PBE0 predicts that MoSSe in P-6m2 has a theoretical widest gap near the Fermi level of 1.799 eV and a theoretical gap between filled and empty levels of 1.799 eV. As measured, MoSSe (Janus 1H monolayer, P3m1) has an optical gap of 1.75 eV (monolayer, 77 K, photoluminescence). PBE0@PBE gives a neutral vacant oxygen site (3-fold site) in InAlO3 in P63/mmc (30-atom cell) (remark: doubtful) a theoretical widest gap near the Fermi level of 2.228 eV. DFT-PBEsol gives a neutral vacant silicon site in Ge3Si3N8 in P-6 (28-atom cell) (remark: doubtful: the moment doesn't fit the electron count, so bands are partly filled on this k-mesh) a theoretical widest gap near the Fermi level of 2.167 eV and a theoretical gap between filled and empty levels of 0.000 eV. WC gives a neutral In vacancy (site 2 of 3) in In3GaO6 in R3 (40-atom cell) a theoretical widest gap near the Fermi level of 0.698 eV and a theoretical gap between filled and empty levels of 0.061 eV. DFT-PBEsol gives a substitutional gallium impurity at the lead site in PbSi2N4 in I-42d (1 in 4) (remark: doubtful: the moment doesn't fit the electron count, so bands are partly filled on this k-mesh) a theoretical widest gap near the Fermi level of 0.983 eV and a theoretical gap between filled and empty levels of 0.000 eV. DFT-HSE06 gives cuprous oxide (Cu2O) in Pn-3m a theoretical widest gap near the Fermi level of 1.958 eV and a theoretical gap between filled and empty levels of 1.958 eV. In the lab, it shows a band gap of 2.17 eV (cuprite). HSE06@PBE gives SrAl4O7 in C2/c a theoretical widest gap near the Fermi level of 5.588 eV and a theoretical gap between filled and empty levels of 5.588 eV. Experiment gives SrAl4O7 (C2/c) an optical gap of 5.11 eV (powder, doped with 15% Dy3+, combustion synthesis, UV absorption). SCAN gives a substitutional zirconium impurity at the lanthanum site in A-lanthanum oxide (1 in 12) a theoretical widest gap near the Fermi level of 4.055 eV and a theoretical gap between filled and empty levels of 0.000 eV. Experimentally, undoped La2O3 (P-3m1) has a band gap of 5.7 eV. DFT-r2SCAN gives BaCdPF in P4/nmm a theoretical widest gap near the Fermi level of 1.454 eV and a theoretical gap between filled and empty levels of 1.454 eV. DFT-r2SCAN predicts that Ge4Si in C2/m has a theoretical widest gap near the Fermi level of 0.669 eV and a theoretical gap between filled and empty levels of 0.669 eV. Experiment gives Ge0.8Si0.2 (alloy, Fd-3m) a band gap of 0.86 eV (single crystal). mBJ gives a neutral vacant oxygen site (site 3 of 3) in Mg2ZnO3 in Cc (36-atom cell) a theoretical widest gap near the Fermi level of 3.474 eV and a theoretical gap between filled and empty levels of 3.474 eV. DFT-PBE gives a neutral vacant zinc site (site 1 of 2) in CdZn2S3 in P3m1 (24-atom cell) a theoretical widest gap near the Fermi level of 1.574 eV and a theoretical gap between filled and empty levels of 0.000 eV. mBJ gives zinc germanium nitride (ZnGeN2) in R-3m a theoretical widest gap near the Fermi level of 2.112 eV and a theoretical gap between filled and empty levels of 2.112 eV. In experiments on ZnGeN2 (Pna21), the band gap is 3.2 eV (powder, diffuse reflectance at room temperature). rVV10 predicts that Bi2Sb2STe5 in Cm has a theoretical widest gap near the Fermi level of 0.246 eV and a theoretical gap between filled and empty levels of 0.246 eV. DFT-r2SCAN predicts that In substituting for Zn (site 2 of 5) in MgZn5O6 in P3m1 (1 in 15) has a theoretical widest gap near the Fermi level of 1.037 eV and a theoretical gap between filled and empty levels of 0.000 eV. mBJ predicts that CdSc2O4 in Fd-3m has a theoretical widest gap near the Fermi level of 4.846 eV and a theoretical gap between filled and empty levels of 4.846 eV. r2SCAN+D3(BJ) predicts that a substitutional bismuth impurity at the selenium site in Mo2SeTe3 in P3m1 (1 in 4) has a theoretical widest gap near the Fermi level of 0.374 eV and a theoretical gap between filled and empty levels of 0.000 eV. DFT-PBEsol predicts that a substitutional lead impurity at the antimony site (site 1 of 3) in a sheet of BiSb3Se2Te4 (1 in 6) (remark: doubtful: the moment doesn't fit the electron count, so bands are partly filled on this k-mesh) has a theoretical widest gap near the Fermi level of 0.538 eV and a theoretical gap between filled and empty levels of 0.000 eV. DFT-r2SCAN predicts that Cu2InGaTe4 in I-4 has a theoretical widest gap near the Fermi level of 0.600 eV and a theoretical gap between filled and empty levels of 0.600 eV. In the lab, Cu2InGaTe4 (alloy, I-42d) shows a band gap of 1.27 eV (film, optical absorption). DFT-PBE predicts that rock-salt zinc oxide in Fm-3m has a theoretical widest gap near the Fermi level of 0.775 eV and a theoretical gap between filled and empty levels of 0.775 eV. Experimentally, ZnO (P63mc) has a band gap of 3.2 eV (bulk). DFT-r2SCAN gives a neutral vacant oxygen site (next to 2 Hf and 1 Sn) in Hf2SnGeO8 in Immm (36-atom cell) a theoretical widest gap near the Fermi level of 2.193 eV and a theoretical gap between filled and empty levels of 2.193 eV. r2SCAN+D3(BJ)-ATM predicts that a substitutional gallium impurity at the indium site (next to 1 As and 3 P) in In6P5As in C222 (1 in 12) has a theoretical widest gap near the Fermi level of 0.954 eV and a theoretical gap between filled and empty levels of 0.954 eV. PBE0 gives a neutral S interstitial in Pb5S4Se in C2/m (30-atom cell) a theoretical widest gap near the Fermi level of 1.454 eV and a theoretical gap between filled and empty levels of 1.454 eV. r2SCAN0 predicts that Y3AlN4 in P-43m has a theoretical widest gap near the Fermi level of 2.678 eV and a theoretical gap between filled and empty levels of 2.678 eV.